At the r2SCAN level, W3MoReC5 (Pm) shows a total magnetic moment per atom of 0.00 μB per atom.
At the r2SCAN+U level, InMoO3 (R-3) (temperature: 300) (remark: without scattering by spins) shows a r2SCAN+U Boltzmann-transport lattice thermal conductivity κl along the highest-κ direction at 300 K of 17.46 W/m·K, an average κL at 300 K without isotope scattering (r2SCAN+U, phonon BTE) of 15.93 W/m·K, an a-axis lattice thermal conductivity κ_lat at 300 K (r2SCAN+U, phonon BTE) of 14.85 W/m·K, a κ_lat,b (300 K, BTE, r²SCAN+U) of 14.85 W/m·K and a κL along c at 300 K (r2SCAN+U, phonon BTE) of 17.46 W/m·K.
According to r2SCAN+U, with HSE06's ε∞, CoSnTa₂O₈ (Immm, no. 71) has an εs of 47.6.
At the r2SCAN level, ScAl7As (P4/nmm) shows a total magnetic moment per atom of 0.00 μB per atom.
According to r2SCAN, Fe2Co3NiGaSi (R3m) has a shear modulus μ of 92 GPa and a Young's modulus of elasticity of 238 GPa.
According to r2SCAN+rVV10, the (001) facet of Sr₂Hg₂Nb₃O₁₀ (I4/mmm, no. 139) has a workfunction of 5.16 eV.
According to r2SCAN, ScMgAg2 (Fm-3m) has a resistivity ρ at 300 K of 13.8 uOhm cm.
At the r2SCAN+rVV10 level, the (001) facet of SnSb₂ (P4/mmm, no. 123) shows an E_surf of 0.50 J/m^2.
According to r2SCAN+U, Ti₃V₂O₉ (C2/c, no. 15) has a r²SCAN+U fraction of the positive part of CTE(300 K) compensated by modes with γi < 0 of 1 % and a mean linear CTE at 300 K (r2SCAN+U, full QHA) of 6.9 ppm/K.
According to r2SCAN+U, Tl2V3O7 (P31c) has a ρ of 5.75 g/cm^3 and a formation energy ΔEcp relative to the most competing phases of 28 meV per atom.
At the HSE06 level, In₂Ga₄O₉ (P6₃/mcm, no. 193) shows a calculated band-gap energy of 3.37 eV.
According to HSE06, NaZnSb (Pbca, no. 61) (temperature: 300) has a κL,c (300 K, BTE, HSE06) of 1.31 W/m·K. When NaZnSb (P4/nmm) is measured, the thermal conductivity is 1.5 W/(m K) (polycrystal, 100% dense, 295 K, less the electrons' part, total less Wiedemann-Franz part).
At the HSE06 with spin-orbit coupling where it matters, at 300 K level, Cd₇Ga₃Sb₃S₇ (Pmm2, no. 25) (carriers: holes) shows a valence-band DOS effective mass md* from HSE06 of 0.46 m_0.
At the r2SCAN level, HfRh₃B (Pm-3m, no. 221) shows a calculated band-gap energy of 0.00 eV.
According to DD-r2SCANH, AlOF (Pmn21) has a calculated band-gap energy of 9.20 eV.
At the HSE06 level, BiScO₃ (R3c, no. 161) shows a calculated minimum vertical gap between the valence and conduction bands of 4.36 eV.
According to r2SCAN, LiAl2NbN4 (P2/m) has a min. optical phonon freq. (Γ point) of -132 cm⁻¹ and an ω_max(Γ) without LO-TO splitting of 778 cm⁻¹.
At the r2SCAN+rVV10 level, GaAlSb2 (P3m1) shows a calculated band-gap energy of 0.72 eV.
At the r2SCAN+U level, La2Gd2Cu2TiO10 (P21/c) shows a total magnetic moment per atom of 0.00 μB per atom.
At the r2SCAN+U level, LiCo₄FeO₈ (F-43m, no. 216) shows a B0 of 196 GPa.
According to r2SCAN, MgZr₃N₄ (I4/mmm, no. 139) has a total magnetic moment per atom of 0.00 μB per atom.
At the r2SCAN+U level, FeRhO₃ (R3c, no. 161) shows a total magnetic moment per atom of 0.00 μB per atom.
At the DD-r2SCANH with spin-orbit coupling level, RbTaTeO₆ (Imma, no. 74) shows a calculated band-gap energy of 5.48 eV.
At the HSEsol level, stannite Ag₂CdGeSe₄ shows a total magnetic moment per atom of 0.00 μB per atom.